SrCaPt2Ga (Imm2, No. 44), -1% biaxial strain in the (010) plane by HSEsol → density of states within about 0.2 eV of the Fermi energy 0.277 states/eV per atom, strain energy per atom 2.171 meV/atom, mean in-plane normal stress in the tension-positive convention -1.598 GPa
Rb4HFBr2 (P2/m, No. 10) by HSE06 → Debye temperature derived from elastic moduli 153.4 K
PdSe2F (C222_1, No. 20) by HISS → computed band gap E_g 0.00 eV
1T-PtS2 (P-3m1, No. 164), +1.5% biaxial strain in the (10-10) plane by LDA → cell volume per atom 17.1 A^3/atom [experiment: unstrained PtS2 (P-3m1): volume = 18.26 Å³/atom (diffraction)]
Ti2Ru3Al (P4/mmm, No. 123) by HSE06 (remark: without LO-TO splitting) → ω_max(Γ) 383 cm-1
InAlN2 (R-3m, No. 166) by r²SCAN → cell volume per atom 10.4 A^3/atom
W3Pd (Pm-3n, No. 223) by HSE06 → computed band gap E_g 0.00 eV
Ba2TiMnSe6 (P-3m1, No. 164), +0.75% biaxial strain in the (0001) plane by HSE06 (remark: not the ground state) → density of states within about 0.2 eV of the Fermi energy 0.113 states/eV per atom, spin polarization near E_F 87.05 %, maximum local spin moment 3.700 Bohr magnetons, strain energy per atom 0.662 meV/atom, mean in-plane normal stress in the tension-positive convention 0.622 GPa
LaRu2SiAs (I4mm, No. 107) by AM05 → density of states within about 0.2 eV of the Fermi energy 0.445 states/eV per atom
SeO2 (Pmc2_1, No. 26) by r2SCAN+D3(BJ) → cell volume per atom 14.2 A^3/atom [experiment: SeO2 (P42/mbc): volume = 14.58 Å³/atom (139 K, diffraction)]
TaAuCuZn (F-43m, No. 216) by HSE06 → density of states within about 0.2 eV of the Fermi energy 0.373 states/eV per atom, Fermi-surface average of v_F 5.576 10⁵ m/s, polycrystalline shear modulus in the Voigt-Reuss-Hill approximation 33.36 GPa, E_VRH 93.93 GPa, elastic constant C11 181.7 GPa, elastic constant C12 163.8 GPa
La6N4TeS (C2/m) by r²SCAN → average distance from the Te site to its 6 nearest neighbors 3.159 Å
La4S2TeSeH4 (C2/m, No. 12) by mBEEF → average electron effective mass 0.52 mₑ
Ta2SiC (Immm) by LDA → computed band gap E_g 0.00 eV
RhPt5 (C2/m) by SevenNet-0 (machine-learned potential) (remark: without LO-TO splitting) → ω_max(Γ) 175 cm-1
Ti6VMoC4 (R3m, No. 160) by HSE03+SOC → cell volume per atom 12.5 A^3/atom
BaSr2Bi2 (P-3m1), on the lattice of BaSr2Sb2 by PBEsol (remark: doubtful) → static dielectric constant κ 18.3
WTi2VC4 (Pmm2) by SevenNet-l3i5 (machine-learned potential) → polycrystalline shear modulus in the Voigt-Reuss-Hill approximation 127.1 GPa, E_VRH 326.1 GPa, Poisson's ratio (Voigt–Reuss–Hill average) 0.283, polycrystalline P-wave velocity 7.330 km s⁻¹, transverse sound velocity v_t of the polycrystalline aggregate 4.031 km s⁻¹, Debye temperature derived from elastic moduli 619.9 K
B2 RhAl by PBEsol → density of states within about 0.2 eV of the Fermi energy 0.293 states/eV per atom, Fermi-surface average of v_F 5.423 10⁵ m/s, Drude plasma energy ħω_p averaged over directions 4.933 eV, ρ × λ (directional average) 16.91 10⁻¹⁶ Ω m²
GaAlN2 (P3m1, No. 156), +2.4% biaxial strain in the (10-10) plane, other dimensions held by LC-ωPBE → computed E_g (direct) 9.085 eV
wurtzite CdS (P63mc), -1.5% uniaxial strain along [1-100] by LDA → computed band gap E_g 0.81 eV [experiment: unstrained CdS (greenockite, P63mc): band gap = 2.4 eV]
Y4C3 (I-43d, No. 220) by PBEsol (remark: without LO-TO splitting) → ω_max(Γ) 514 cm-1
In3Al3NP5 (P3m1, No. 156), +1% uniaxial strain along [1-100] by PBEsol (remark: without LO-TO splitting) → ω_max(Γ) 510 cm-1
MnP-type NiSi (Pnma), -2% uniaxial strain along [100] by HSE12 → density of states within about 0.2 eV of the Fermi energy 0.176 states/eV per atom, strain energy per atom 2.297 meV/atom, uniaxial stress (tension positive) -2.743 GPa
PdTeIBr (P2_1/m, No. 11) by rVV10 → polycrystalline shear modulus in the Voigt-Reuss-Hill approximation 8.09 GPa, E_VRH 22.22 GPa, largest normal-mode wavenumber at the simulation cell's Brillouin-zone center 196.3 cm-1, Poisson's ratio (Voigt–Reuss–Hill average) 0.373
RhGaS (Pmn21) by HSE06 → a-axis lattice constant 2.907 Å, b lattice parameter 5.395 Å, lattice constant c 6.145 Å, ρ 7.052 g/cm³, mean distance to the closest neighbouring atom 2.327 Å, distance from sulfur to the closest atom in its first coordination shell 2.270 Å
CaScAu2Ga2 (P-3m1, No. 164), at 8 GPa by r²SCAN → minimum optical phonon frequency ω_min at the Γ point (imaginary modes negative) 77.70 cm-1
Ta3In (P4/mmm) by LDA → density of states within about 0.2 eV of the Fermi energy 0.564 states/eV per atom, Fermi-surface average of v_F 3.754 10⁵ m/s
YAg5As (P4/mmm, No. 123) by vdW-DF3-opt2 → density of states within about 0.2 eV of the Fermi energy 0.460 states/eV per atom
ScB3N4 (P-4m2, No. 115) by optB86b-vdW → computed band gap E_g 0.00 eV
BaY3 (P4/mmm, No. 123) by BEEF-vdW → E_f 0.16 eV per atom
Pt2AgGa (I4/mmm, No. 139) by PBEsol → minimum optical phonon frequency ω_min at the Γ point (imaginary modes negative) 94.05 cm-1